First-principles data

crystal; space group; case; method; calculated band gap E_g [eV]; experimental value
orthorhombic GaIn2Sb3; #44; -; PW91; 0.00; -
cubic AlLaO3; #221; +4.5% equibiaxial strain in (111); DFT-PBE; 3.19; unstrained AlLaO3 (R-3c): band gap 5.6 eV (single crystal, optical measurement)
trigonal ordered Cd0.5Zn0.5S; #156; -; PBE0@PBE; 3.16; -
h-BN; P63/mmc; -; GW (G0W0 from LDA); 4.93; band gap 6.4 eV (hexagonal, approximate)